Computed values

orthorhombic ordered NbAs0.5P0.5 (Imm2, No. 44), (001)-plane biaxial strain: -2.25% by DFT-LDA -> volume 15.7 Å³ per atom
trigonal Hf5ZrCN5 (P3m1, No. 156), pressure: 8 GPa by DFT (PBE) -> lattice constant a 3.205 Å, lattice constant c 15.67 Å, density 12.69 g/cm³, mean distance to the nearest neighbour 2.256 Å, mean distance from the Zr site to its 6 nearest neighbours 2.281 Å
rhombohedral SnPb3Te4 (R3m, No. 160) by DFT (PBEsol) -> density 7.896 g/cm³, mean distance to the nearest neighbour 3.184 Å, lattice constant a 9.061 Å, lattice constant c 11.10 Å, mean distance from the Pb site to its 6 nearest neighbours 3.204 Å
hexagonal CrFeCo2P2 (P-62m, No. 189) by DFT (PBE) -> density 7.247 g/cm³, mean distance to the nearest neighbour 2.226 Å, lattice constant a 5.717 Å, lattice constant c 6.986 Å, mean distance from the Co site to its 12 nearest neighbours 2.491 Å
orthorhombic ordered WS1.5Te0.5 (Pmc21, No. 26) by PBE+D3(BJ) -> longest distance from S to its first shell of neighbours 2.422 Å
orthorhombic FeCoNi2 (Pmma, No. 51), (001)-plane biaxial strain: +0.8% by DFT (PBEsol) -> volume 10.7 Å³ per atom
W5Mo3 (P2), at 8 GPa by r2SCAN meta-GGA -> volume 15.5 Å³ per atom
Au4Cu2Pd3In3 (P3m1) by MACE-MPA-0 (machine-learned potential) -> volume 20.1 Å³ per atom
hexagonal Zr4MgAlC2 (P-6m2, No. 187) by DFT (PBEsol) (remark: doubtful: it includes the strain energy of another functional's geometry) -> formation energy -0.62 eV per atom
GaAlBi2 (P-4m2), +4.5% shear strain between [100] and [001] by SevenNet-0 (machine-learned potential) -> energy relative to the unstrained cell 2.582 meV/atom, shear stress 0.554 GPa
GeSSe, sheet, on the lattice of SnSSe by DFT (PBE) -> ionization energy 6.37 eV
orthorhombic Ni2InBi (Pmn21, No. 31), under uniaxial strain of +2.4% in the [010] direction by DFT (PBEsol) -> longest distance from Ni to its first shell of neighbours 2.904 Å, mean transverse strain -0.867 %
monoclinic ZnAl2GeN4 (Pm, No. 6) by HSE06@PBE -> calculated band gap 3.02 eV
orthorhombic AlB3N3P (Pmm2, No. 25) by PBE+D3(BJ) -> volume 13.6 Å³ per atom
monoclinic ordered Si0.5Sn0.5 (C2/c, No. 15), (001)-plane biaxial strain: +1% by MACE-MPA-0 (machine-learned potential) (remark: without LO-TO splitting) -> highest zone-center phonon 379 cm⁻¹
In2AuGaP4 (Pmm2) by DFT (PBEsol) -> formation energy -0.08 eV per atom
rhombohedral Ga2Se3 (R-3c, No. 167) by SevenNet-l3i5 (machine-learned potential) -> volume 22.8 Å³ per atom; vs experiment: Ga2Se3 (Cc): volume = 24.56 Å³/atom (diffraction)
tetragonal Mo4CoPtNi2 (P4/mmm, No. 123), in the unit cell of Fe4CoPtNi2 by DFT (PBEsol) -> mean distance to the nearest neighbour 2.477 Å, mean distance from the Mo site to its 12 nearest neighbours 2.531 Å
orthorhombic ordered Hf0.25Zr0.25Ti0.5O2 (C222, No. 21), (100)-plane biaxial strain: -1% by GLLB-SC (remark: doubtful) -> hole mass (harmonic mean over directions) 3.139 m_e
rhombohedral AsBN2 (R3m, No. 160) by DFT-LDA (remark: without LO-TO splitting) -> highest zone-center phonon 1029 cm⁻¹
tetragonal ordered Hf0.75Zr0.25O2 (P-4m2, No. 115) by PBE0 -> calculated band gap 6.76 eV
AuInO2 (R-3m), on the lattice of AgInO2 by MACE-MPA-0 (machine-learned potential) (remark: without LO-TO splitting) -> highest zone-center phonon 505 cm⁻¹
BaRu2P2 (I4/mmm) by r2SCAN meta-GGA -> density of states within about 0.2 eV of the Fermi level 0.307 states/eV per atom
Ba2ZrTiO6 (Fm-3m), -1.2% uniaxial strain along [001] by DFT (PBEsol) -> volume 13.5 Å³ per atom
rhombohedral Fe2Co2Ni (R3m, No. 160), under uniaxial strain of -1.5% in the [11-20] direction by DFT-LDA -> density of states within about 0.2 eV of the Fermi level 1.286 states/eV per atom, spin polarisation near the Fermi level -22.36 %, largest spin moment on one atom 2.223 μB
orthorhombic ordered NiSi0.25Ge0.75 (Pmn21, No. 31), under uniaxial strain of -1.5% in the [001] direction by DFT-LDA -> density of states within about 0.4 eV of the Fermi level 0.278 states/eV per atom, uniaxial stress, positive in tension -2.193 GPa
hexagonal CdS by PBE+D3(BJ) -> calculated smallest direct gap 1.113 eV; vs experiment: band gap = 2.58 eV (at 1.3 K)
rhombohedral LaAgSeTe (R3m, No. 160) by PBE+D3(BJ) (remark: doubtful: the cell's symmetry or starting geometry may have kept it from a lower structure) -> lowest optical phonon at the zone centre (negative if imaginary) 39.23 cm⁻¹
trigonal Ti4Ta2CN (P-3m1, No. 164) by DFT-LDA -> formation energy -0.79 eV per atom
Hf3GeSi2N8 (Pm) by RPBE -> electron effective mass 0.43 electron masses
LaVO3 (R-3c) by rSCAN -> density of states within about 0.2 eV of the Fermi level 0.561 states/eV per atom, spin polarisation near the Fermi level 100 %, largest spin moment on one atom 1.759 μB; vs experiment: LaVO3 (phase not stated): ordered moment = 1.3 μB (for V, C-type antiferromagnetic phase, approximate)
TiSi5N8 (F-43m) by PET-OMAD-S (machine-learned potential) (remark: without LO-TO splitting) -> highest zone-center phonon 984 cm⁻¹